| crystal | space group | case | method | remark | result | expt. |
|---|---|---|---|---|---|---|
| MnZn4 | Im-3m | - | SevenNet-0 (machine-learned potential) | not the ground state | compression modulus 83 GPa | - |
| bcc Cr | - | - | PBEsol | - | V/N 11 Å³ per atom | volume = 11.99 Å³/atom (diffraction) |
| HfCo2 | Fd-3m | - | r2SCAN | doubtful | longitudinal wave speed cL in a polycrystal 5.036 km s⁻¹; aggregate shear-wave velocity VS 2.746 km s⁻¹; Debye temperature (elastic) 381.7 K | Debye temperature = 368 K (from elastic constants) |
| vacancy-ordered double perovskite Cl6Rb2Sn | - | - | PBEsol | - | effective mass of electrons 0.47 m0 | - |
| CoFe2Mn | Cmmm | +1.5% (100) biaxial strain | rVV10 | - | net spin moment 1.7 μB/atom | - |
| Co3Ge2SiTi3 | P-6 | - | MACE-MPA-0 (machine-learned potential) | - | lowest optical phonon frequency at Γ (imaginary shown as negative) 83.86 cm-1 | - |
| AsIn3P2 | I-4m2 | - | rev-vdW-DF2 | - | calculated VBM–CBM gap 0.0 eV | - |
| C2N2Nb3Ti | P3m1 | +1% (0001) biaxial strain | PET-OMat-S (machine-learned potential) | - | V/N 11 Å³ per atom | - |
| InN | F-43m | ε_biax = +3% in the (111) plane, all other strains zero | GFN1-xTB (tight binding) | without LO-TO splitting | highest-frequency Γ mode without LO–TO splitting 402 cm-1 | InN (F-43m): highest zone-centre phonon = 457 cm⁻¹ (film, Raman scattering) |
| beta-Si3N4 | P63/m | +0.75% biaxial strain in the (11-20) plane | PBE+D3(BJ) | - | calculated Eg^dir 4.255 eV | unstrained Si3N4 (cubic spinel, Fd-3m): band gap = 4.8 eV (powder, soft X-ray absorption and emission spectroscopy) |
| Cr2Te3 | R-3 | - | PBEsol | - | maximum atom-resolved spin moment 2.690 μB | Cr2Te3 (trigonal, Cr-deficient NiAs-type, P-31c): ordered moment = 2.6 μB (for Cr, neutron diffraction) |
| In2GaSbN4 | Cm | - | PBE | - | density of electronic states g(E) within roughly 0.2 eV on either side of the Fermi level 0.104 states/eV per atom | - |
| S6TaTe2W3 | P3m1 | under uniaxial strain of +0.75% in the [1-100] direction | PBE+D3(BJ) | doubtful | density of electronic states g(E) within roughly 0.4 eV on either side of the Fermi level 0.242 states/eV per atom | - |
| C2GeSn3 | I-4m2 | - | PBE | - | V/N 20 Å³ per atom | - |
| Co2MnPt | P4mm | - | PET-OMat-S (machine-learned potential) | - | compression modulus 182 GPa | - |
| As2Te3 | - | two-dimensional (2D) nanosheet, isotropic in-plane strain of +4.8% | WC | - | calculated VBM–CBM gap 0.3 eV | - |